Calculated properties

| Formula | Space group | System | Theory | Mean atomic volume [A^3/atom] | experiment |
|---|---|---|---|---|---|
| K3P | P63/mmc, no. 194 | - | DFT-LDA | 32.2 | - |
| CrAgSeTe | R3m, no. 160 | - | GGA-PBEsol | 26.2 | - |
| Al2Ru | I4/mmm, no. 139 | - | DFT-LDA | 13.4 | - |
| ordered ZnGa1.5Al0.5O4 | R-3m, no. 166 | - | MACE-MPA-0 (machine-learned potential) | 10.6 | - |
| tetragonal LaOF | P4/nmm | - | GGA-PBEsol | 15.7 | volume = 16.32 Å³/atom (diffraction) |
| AuO2 | I41/amd, no. 141 | - | MACE-MPA-0 (machine-learned potential) | 14.5 | - |
| Al3Ga3PSb5 | P3m1, no. 156 | - | PET-OMAD-S (machine-learned potential) | 27.4 | - |
| Mo2N | R-3m | +1.5% uniaxial strain along [0001] | GGA-PBEsol | 11.8 | unstrained Mo2N (I41/amd): volume = 11.76 Å³/atom (diffraction) |
| CrCsP2Se7 | C2, no. 5 | under an applied pressure of 1 GPa | GGA-PBE | 29.2 | - |
| Sn2ZnO5 | Cmcm, no. 63 | - | GGA-PBEsol | 13.2 | - |
| ordered Hg0.5Cd0.5S0.5Te0.5 | P3m1, no. 156 | ε_[11-20] = +1.5%, uniaxial | DFT-LDA | 28.2 | - |
| LiPtSi | F-43m, no. 216 | - | r²SCAN | 15.5 | - |